| Formula | Space group | System | Functional | Remark | Result | observed |
|---|---|---|---|---|---|---|
| sphalerite (zinc monosulfide) | - | - | hybrid DFT (HSE06) | - | formation energy per atom -0.97 eV/atom | formation enthalpy -206 kJ/mol, or -1.068 eV/atom (zincblende, 298.15 K) |
| defect chalcopyrite zinc selenogallate (100) surface | I-4 | - | band alignment in G0W0 (on r2SCAN's bands) | about 0.4 eV less on a face of like energy | ionization energy (G0W0) 7.56 eV; electron affinity χ of the lowest-energy surface from G_0W_0 4.62 eV | - |
| Mg2Pb | Fm-3m | - | DFT (r2SCAN) | - | minimum site-exchange energy of two unlike atoms 2.70 eV | - |
| NaAu9Zn3 (001) surface | C2/m | slab: large | RPBE | - | DFT-RPBE adsorption energy E_ads of H 0.282 eV; RPBE-calculated adsorption energy E_ads for CO -0.16 eV; ΔE_H* − ΔE_CO* from RPBE 0.45 eV | - |
| ScIn2S4 | C2/m | - | r2SCAN+rVV10 | - | formation energy per atom -1.21 eV/atom | - |
| ordered Ga0.5Al1.5O3 | R-3 | - | DD-RSH-CAM with spin-orbit coupling | - | theoretical band gap 8.71 eV | Ga0.5Al1.5O3 (alloy, R-3c): band gap 7.88 eV (film, XPS energy-loss onset) |
| CsYHgSe3 | Cmcm | - | r2SCAN+rVV10 | - | calculated density 5.91 g/cm³; E_hull (compound itself excluded from the hull) -12 meV per atom; E_coh 3.79 eV/atom | density 5.954 g/cm³ (orthorhombic, calculated from X-ray cell) |
| PtC8S4F12 | P21/c | (011) surface | r2SCAN+D4 | - | surface formation energy 0.07 J m⁻² | - |
| BeGeN2 | Pna2_1 | - | DFT (r2SCAN) | - | formation energy per atom -0.75 eV/atom | - |
| MgIn7Nb8F48 | R-3 | - | DFT (PBEsol) | - | volume 20.8 Å³/atom | - |
| BiSc3Nb4(PO4)8(SO4)4 | P1 | - | r2SCANh | - | volume 14.5 Å³/atom | - |
| Cd2V2O7 (cadmium pyrovanadate) | Fd-3m | - | DFT (r2SCAN) | - | formation energy per atom -2.06 eV/atom | - |